First-principles data

r2SCAN meta-GGA gives NbCrC (niobium chromium carbide) [P3m1, #156] a volume of 12 Å³/atom.
DFT (PBE) predicts that AgCuHgI4 [P222] has an elastic Debye temperature of 110.4 K.
DFT (PBEsol) predicts that NbNi4Sn [F-43m] has a volume of 13 Å³/atom.
PET-OMat-S (machine-learned potential) gives the Rh-Co compound RhCo3 [R-3m, #166] a formation energy of 0.1 eV/atom.
MACE-MPA-0 (machine-learned potential) gives alumotantite (aluminum tantalate) (-0.8% equibiaxial strain in (010)) a volume of 10 Å³/atom. When unstrained AlTaO4 (Pbcn) is measured, the volume is 10.06 Å³/atom (diffraction).
DFT (PBEsol) gives a sheet of IrAsI (-3% biaxial strain in its plane) (remark: doubtful) a work function of 4.4 eV.
r2SCAN meta-GGA predicts that AlGaNSb [P3m1, #156] (remark: doubtful) has a density of states within about 0.4 eV of the Fermi level of 0.256 states/eV per atom.
r2SCAN meta-GGA predicts that HgP4 (mercury phosphide) [P41212, #92] (same cell size and shape as ZnP4) has a computed band gap of 0.7 eV.